orthorhombic Ba3Mn2O7 [Imm2]; DFT (r2SCAN); formation energy -2.63 eV per atom
tetragonal WRu2Ni3Al4 [P4mm]; MS0; density of states within about 0.2 eV of the Fermi level 0.576 states/eV per atom
tetragonal Cu4PtAl5 [P4/mmm]; DFT (r2SCAN); computed band gap 0.00 eV
Ba4Zn3Al [Pmm2], +1.5% shear strain between [100] and [001]; DFT (PBEsol); density of states within about 0.2 eV of the Fermi level 0.783 states/eV per atom; energy relative to the unstrained cell 0.165 meV/atom; shear stress 0.106 GPa
orthorhombic Nb3WPt8 [Immm]; HSE12s; computed band gap 0.00 eV
orthorhombic WCo5 [Cmmm]; DFT (r2SCAN); net magnetic moment 0.94 μB per atom
Sr3Au2Sn3Pb [P-1], P1 order with 0% unlike pairs; DFT (PBEsol); density 7.969 g/cm³; mean distance to the nearest neighbour 2.930 Å; lattice constant a 6.261 Å; lattice constant b 9.335 Å; lattice constant c 9.889 Å
InS [P63/mmc]; DD-r²SCANH; computed band gap 2.19 eV [experiment: InS (orthorhombic, Pnnm): band gap = 2.11 eV (single crystal, 10 K, optical absorption)]
orthorhombic FeCoNi2 [Pmm2]; MACE-MPA-0 (machine-learned potential); volume 11.2 Å³ per atom
monoclinic NiAgGe2 [P21/m]; hybrid DFT (HSE06); formation energy 0.03 eV per atom
trigonal VTi2Si3C6 [P3m1], -2% uniaxial strain along [11-20]; hybrid DFT (HSE06); density of states within about 0.4 eV of the Fermi level 0.178 states/eV per atom
CsTlIn2ICl3 [Pm]; hybrid DFT (HSE06); computed smallest direct gap 2.986 eV